Crystal	Space group	Case	expt.	Theory	Remark	Result
MgLa3Y2	P4/mmm	+1.5% uniaxial strain along [110]	-	r2SCAN	doubtful: it relaxed to a cell whose proportions differ from the given one's by over 8%; without LO-TO splitting	highest zone-center phonon 208 cm-1
orthorhombic zirconium molybdenum silicide (Zr<sub>3</sub>MoSi<sub>2</sub>)	Cmmm	-	-	PET-OMAD-S (machine-learned potential)	-	shear modulus (Hill average) 46.42 GPa; Young's modulus (Hill average) 125.2 GPa; Poisson's ratio (Hill average) 0.349; longitudinal speed of sound in a polycrystal 5.457 km/s; transverse speed of sound in a polycrystal 2.629 km/s; elastic Debye temperature 338.6 K
tetragonal FeCo<sub>3</sub>Sn<sub>8</sub> intermetallic	P422	-	-	PBEsol	-	density of states within about 0.4 eV of the Fermi level 0.705 states/eV per atom; shear modulus (Hill average) 66.12 GPa; Young's modulus (Hill average) 167.7 GPa; highest zone-centre vibration of the computed cell 234.4 cm⁻¹; energy of mixing from FeSn2 and CoSn2 in the I4/mcm structure 11.20 meV/atom; Poisson's ratio (Hill average) 0.268
hexagonal SrPdAg intermetallic	P-6m2	-	-	RPA@r2SCAN	-	formation energy -0.36 eV/atom
orthorhombic Sc<sub>2</sub>Se<sub>2</sub>Te	Immm	-	-	PET-OMAD-S (machine-learned potential)	-	shear modulus (Hill average) 30.41 GPa; Young's modulus (Hill average) 73.46 GPa; Poisson's ratio (Hill average) 0.208; longitudinal speed of sound in a polycrystal 4.126 km/s; transverse speed of sound in a polycrystal 2.506 km/s; elastic Debye temperature 279.1 K
rhombohedral CdZnSeTe	R3m	(10-10) in-plane biaxial strain of +1.6%	-	PBEsol	-	calculated band gap 0.47 eV
cubic Au<sub>7</sub>Sn intermetallic	Fm-3m	fixed Pt<sub>7</sub>Sn cell	-	HSE12s	-	density of states within about 0.2 eV of the Fermi level 0.263 states/eV per atom
CsRbAu2O4	Amm2	-	-	r2SCAN+D3(BJ)-ATM	-	volume 22.7 Å³/atom
HfSn2S3Se3	P3m1	-	-	HSE06+D3(BJ)	-	calculated smallest direct gap 2.027 eV; hole mass (harmonic mean over directions) 0.337 m_e
tetragonal Ag<sub>2</sub>AuSbTe<sub>4</sub>	I-42m	-	-	HISS	doubtful	calculated smallest direct gap 0.231 eV
monoclinic hafnium titanium oxide (Hf<sub>3</sub>TiO<sub>8</sub>)	C2/m	-	-	r2SCAN	-	volume 12.0 Å³/atom
tetragonal Cr<sub>3</sub>Cu<sub>2</sub> intermetallic	I4/mmm	P = 4 GPa	-	MACE-MPA-0 (machine-learned potential)	doubtful: it relaxed to a cell whose proportions differ from the given one's by over 8%; without LO-TO splitting	highest zone-center phonon 248 cm-1
CuCN	P6mm	-	-	PET-OMAD-S+D3(BJ) (machine-learned potential)	doubtful: it relaxed to a cell whose proportions differ from the given one's by over 8%	lowest optical phonon at the zone centre (negative if imaginary) 183.9 cm⁻¹
tetragonal BaPt<sub>3</sub>Ga<sub>4</sub> intermetallic	P4/mmm	-	-	PBEsol	-	elastic constant C33 136.7 GPa; elastic constant C44 33.92 GPa; Poisson's ratio (Hill average) 0.392; longitudinal speed of sound in a polycrystal 3.540 km/s; transverse speed of sound in a polycrystal 1.490 km/s; elastic Debye temperature 186.6 K
monoclinic SnGeSi<sub>6</sub>	Pm	+1.5% [100]/[001] shear strain	-	r2SCAN+SOC	doubtful: the gap is so narrow that the bands may be crossed or inverted	calculated smallest direct gap 0.259 eV
CuAl7	Pmmm	-	-	r2SCAN+SOC	doubtful	density of states within about 0.2 eV of the Fermi level 0.350 states/eV per atom
trigonal potassium sodium hafnium fluoride (KNaHfF<sub>6</sub>)	P312	-	-	r2SCAN	-	static dielectric constant 4.9
rhombohedral Ti<sub>3</sub>VC<sub>2</sub>N<sub>2</sub>	R-3m	-	-	PET-OMat-S (machine-learned potential)	-	lowest optical phonon at the zone centre (negative if imaginary) 140.0 cm⁻¹
ZrIrP	P-62m	-	-	LDA	-	formation energy -1.21 eV/atom
rhombohedral Sr<sub>2</sub>CuO<sub>2</sub>Br	R-3m	-	volume = 22.21 Å³/atom (diffraction)	PBEsol	-	volume 21.8 Å³/atom
CdAl4P4Te	R3m	-1% uniaxial strain along [11-20]	-	LDA	-	volume 22.0 Å³/atom
tetragonal Mo<sub>7</sub>Rh intermetallic	P4/mmm	-	-	PBEsol	-	formation energy 0.07 eV/atom
rhombohedral lead manganese fluoride (PbMnF<sub>6</sub>)	R-3	-	-	PBEsol	-	lowest optical phonon at the zone centre (negative if imaginary) 88.79 cm⁻¹
Na2ThBr6	P-31m	-	-	HSE06+D3(BJ)	-	lowest optical phonon at the zone centre (negative if imaginary) 23.89 cm⁻¹
tetragonal PtNi<sub>2</sub>Ga<sub>3</sub> intermetallic	P4/mmm	-	-	BEEF-vdW	without LO-TO splitting	highest zone-center phonon 204 cm-1
chalcopyrite MgSiAs2	I-42d	+1.5% biaxial strain in the (001) plane	unstrained MgSiAs2 (I-42d): band gap = 1.83 eV	HSE06	-	calculated smallest direct gap 1.679 eV; energy relative to the unstrained cell 2.399 meV/atom; mean in-plane stress, positive in tension 1.080 GPa
trigonal Nb<sub>2</sub>Ta<sub>2</sub>CN<sub>3</sub>	P3m1	-	-	PET-MAD-S 1.6 (machine-learned potential)	without LO-TO splitting	highest zone-center phonon 662 cm-1
orthorhombic Al<sub>5</sub>AsSb<sub>4</sub>	Imm2	P = 0.5 GPa	-	r2SCAN	without LO-TO splitting	highest zone-center phonon 345 cm-1
trigonal SrPbSO<sub>6</sub>	P312	-	-	PBEsol	-	static dielectric constant 15.2
cubic MgYAuGa intermetallic	F-43m	+2% strain applied along the [110] axis	-	r2SCAN	-	lowest optical phonon at the zone centre (negative if imaginary) 78.39 cm⁻¹
RhZn2Al	I-4m2	-	-	r2SCAN+SOC	-	formation energy -0.49 eV/atom
KAg2SbSe4	I-42m	+0.5% biaxial strain in the (100) plane	-	HISS	-	calculated band gap 1.55 eV